Calculated properties

Experiment gives CoAl (Pm-3m) a Debye temperature of 630 K (calorimetric, adiabatic low-temperature calorimetry).
Task: estimate the DFT (PBE) result for B2 cobalt aluminide in Pm-3m.
Answer: elastic Debye temperature θ<sub>D</sub> 616.4 K

Task: estimate the PET-OMat-S+D3(BJ) (machine-learned potential) result for ordered Ge<sub>0.5</sub>Si<sub>2.5</sub>N<sub>4</sub> in Pm.
Answer: elastic Debye temperature θ<sub>D</sub> 825.3 K

Experimentally, Al (phase not stated) has a Debye temperature of 428 K (limit as T approaches 0 K).
Task: estimate the DFT (PBEsol) result for dhcp aluminum.
Answer: elastic Debye temperature θ<sub>D</sub> 426.6 K

Task: estimate the SevenNet-l3i5 (machine-learned potential) result for ordered SnGe<sub>0.5</sub>Si<sub>1.5</sub>N<sub>4</sub> in Pm.
Answer: elastic Debye temperature θ<sub>D</sub> 502.5 K

Q: What does DFT (PBEsol) give for ordered MnSe<sub>0.5</sub>Te<sub>0.5</sub> in P3m1 (remark: not the ground state)?
A: The elastic Debye temperature θ<sub>D</sub> is 142.0 K.

Task: estimate the MACE-MPA-0 (machine-learned potential) result for ReFeNi2 in Pmmm (remark: not the ground state).
Answer: elastic Debye temperature θ<sub>D</sub> 424.8 K

Q: What does DFT (PBE) give for L10 NiZn in P4/mmm?
A: The elastic Debye temperature θ<sub>D</sub> is 388.6 K.

Q: What does r2SCAN+D3(BJ)-ATM give for In3GaAs3Sb in Amm2?
A: The elastic Debye temperature θ<sub>D</sub> is 245.5 K.